## MoSr3O6 (space group R-3, no. 148)
HSE results
calculated band gap: 4.01 eV

## CaNaAsO4 (space group Cmcm, no. 63)
HSE results
calculated band gap: 5.50 eV

## CdIn2Se4 (space group I-42m), (001) surface
r2SCAN+rVV10 results
ionization energy: 5.44 eV

## IrMoTa2 (space group P42/mmc, no. 131), (100) slab
r²SCAN results
remark: on the Ta side of (100), next to Ta
barrier to splitting gaseous CH4 in r2SCAN: 0.363 eV
barrier to splitting adsorbed CH4 in r2SCAN: 0.52 eV
transition-state energy for splitting CH4 in r2SCAN: 0.36 eV

## Co7Gd2B3 (space group P6/mmm, no. 191), (10-12) slab
r²SCAN results
work function: 3.65 eV

## Mo7CoBa24O48 (space group P-1, no. 2)
r²SCAN results
remark: the magnetic order is undecided
net moment: 0.04 μB/atom

## RuAu8Cs8I15Br8 (space group P1, no. 1)
HSE results
calculated band gap: 0.00 eV

## Cd2MgTe3 (space group Cc, no. 9), neutral vacant Mg site (Va_Mg), under magnesium-rich conditions
r²SCAN results
defect formation energy: 4.04 eV

## ZrS5 (space group Cmcm, no. 63)
rev-vdW-DF2 results
barrier to sliding: 3.50 meV/Å²
barrier to sliding, at the harder gap if there are two: 3.50 meV/Å²

## scandium pyrosilicate (Sc2Si2O7) (space group P21/m, no. 11)
r2SCAN+rVV10 results
calculated band gap: 5.15 eV

## Al5ZnCu4 (space group P-3m1, no. 164)
r²SCAN results
bulk modulus: 118 GPa

## Hg2GeSiAs4 (space group I-4)
r2SCAN+rVV10 results
density: 6.82 g/cm³
energy above competing phases: 47 meV/atom
cohesive energy: 2.84 eV/atom
states at Fermi level: 0.00 per eV per atom

## Pd3Sr4Ge (space group Pmm2, no. 25)
r²SCAN results
energy of formation: -0.62 eV/atom

## larnite (calcium orthosilicate), (10-1) slab
band alignment in G0W0 (on r2SCAN's bands) results
remark: about 1.2 eV less on a face of like energy
ionisation energy by G0W0 at the most stable face: 7.93 eV
electron affinity by G0W0 at the most stable face: -0.02 eV

## InCu3Te4 (space group I-42m, no. 121)
r²SCAN results
calculated band gap: 0.00 eV

## Ca3Al2P4 (space group C2/c), (10-1) surface
r²SCAN results
ionization energy: 4.34 eV

## ZrSi2 (space group Cmcm)
a learned potential, on slabs that it relaxed and DFT didn't results
mean surface energy of the equilibrium shape, from slabs that a learned potential relaxed and DFT didn't: 1.90 J/m²
share of the equilibrium shape on its main form of face, from slabs that a learned potential relaxed and DFT didn't: 17 %
flatness of the equilibrium shape, from slabs that a learned potential relaxed and DFT didn't: 1.106
elongation of the equilibrium shape, from slabs that a learned potential relaxed and DFT didn't: 1.03
sphericity of the equilibrium shape, from slabs that a learned potential relaxed and DFT didn't: 0.97

## lanthanum orthoniobate (LaNbO4) (space group I41/a, no. 88)
HSE results
calculated band gap: 5.87 eV
lab value: LaNbO4 (C2/c): optical gap 4.35 eV (from a fit that allows for excitons, at an unstated temperature, by diffuse reflectance, on a powder)

## Ga2BiSe4 (space group P4/nnc, no. 126)
HSE results
calculated least direct gap: 2.86 eV
calculated band gap with spin-orbit coupling: 2.00 eV

## La6Ir3Pd (space group P21/m)
r²SCAN results
net moment: 0.00 μB/atom

## AgGa24B7N32 (space group P1)
r2SCANh results
density: 5.76 g/cm³
energy above competing phases: 270 meV/atom

## Cd2OSe (space group I-42d, no. 122), Li interstitial (Li_i)
a hydrogen-like model (on r2SCAN's band mass) results
remark: a hydrogen-like estimate
defect's donor level, below the conduction-band bottom: 0.01 eV
defect's deepest level, from the nearer band edge: 0.01 eV

## CuPr2Ge3 (space group Fmmm, no. 69)
r2SCAN+rVV10 results
bulk modulus: 91 GPa

## ThBiTe (space group P4/nmm, no. 129)
r²SCAN results
energy of the cheapest swap of two unlike atoms: 0.39 eV